Computed values

SCAN+rVV10 gives SnBi4S7 in P-3m1 a V/N of 25.8 Å³ per atom.
r²SCAN gives ordered In0.5Al0.5Te in I4/mcm a V/N of 31.3 Å³ per atom.
HISS gives TaAs in I41md (+2% uniaxial strain along [100]) a V/N of 17.1 Å³ per atom.
PBEsol predicts that Mg2La3Sn in Cmmm (uniaxial strain ε = +1.2% along [010]) has a V/N of 29.7 Å³ per atom.
PBEsol predicts that La2HfRh4Ge3 in P-4m2 has a V/N of 18.7 Å³ per atom.
Experimentally, unstrained Ge (Fd-3m) has a volume of 22.64 Å³/atom (298 K, diffraction). r²SCAN gives hexagonal-diamond Ge (+3% biaxial strain parallel to (11-20)) a V/N of 24.0 Å³ per atom.
r²SCAN predicts that TaWMo4CuIr in Pmm2 (+2% biaxial strain parallel to (010)) has a V/N of 15.8 Å³ per atom.
r²SCAN predicts that Sc4IrPt2Zn in R-3m has a V/N of 17.6 Å³ per atom.
PET-MAD-S 1.6+D3(BJ) (machine-learned potential) predicts that F in Fmmm has a V/N of 14.8 Å³ per atom.
PET-OMat-S (machine-learned potential) gives V2Co in P-3m1 a V/N of 12.4 Å³ per atom.
SevenNet-0 (machine-learned potential) gives BaTi2HfO6 in P4/mmm a V/N of 12.2 Å³ per atom.
PET-OMat-S (machine-learned potential) gives CoIr3Ga4 in Im-3m a V/N of 13.8 Å³ per atom.
SCAN+rVV10 gives Ag7Tl in Fm-3m a V/N of 17.6 Å³ per atom.
r²SCAN gives Pd5CdSb in P4/mmm a V/N of 17.3 Å³ per atom.
r²SCAN predicts that AgCu2GaS4 in Pmn21 has a V/N of 19.2 Å³ per atom.
EAM (force field) gives Zr3PdNiCuAl3 in P-6 (remark: doubtful: it relaxed to a cell whose proportions differ from the given one's by over 8%) a V/N of 17.3 Å³ per atom.
PBEsol predicts that La3Au2 in P4/mbm has a V/N of 27.9 Å³ per atom.
MACE-MPA-0 (machine-learned potential) gives ordered MgSb0.5As1.5 in Cmc21 (pressure: 1.5 GPa) a V/N of 27.7 Å³ per atom.
PET-OMAD-S+D3(BJ) (machine-learned potential) gives Ag2I4BrCl in Pm a V/N of 30.5 Å³ per atom.
PBEsol predicts that La4PtSe3 in Cmmm (-0.5% uniaxial strain along [010]) has a V/N of 27.2 Å³ per atom.
In the lab, unstrained AgAlSe2 (I-42d) shows a volume of 23.83 Å³/atom (diffraction). MACE-MPA-0 (machine-learned potential) gives chalcopyrite AgAlSe2 in I-42d (+1% uniaxial strain along [001]) a V/N of 25.5 Å³ per atom.
PBEsol gives Sc2Cu6Ge in C2/m (pressure: 9 GPa) a V/N of 13.3 Å³ per atom.
In experiments on N2O5 (P63/mmc) at ambient pressure, the volume is 11.89 Å³/atom (diffraction). HSE06+D3 gives nitronium nitrate (N2O5) in P63/mmc (pressure: 2 GPa) a V/N of 11.1 Å³ per atom.
As measured, unstrained BaZn2As2 (Pnma) has a volume of 23.19 Å³/atom (diffraction). PBEsol gives BaZn2As2 in P-3m1 (+2% biaxial strain in the (0001) plane) a V/N of 24.1 Å³ per atom.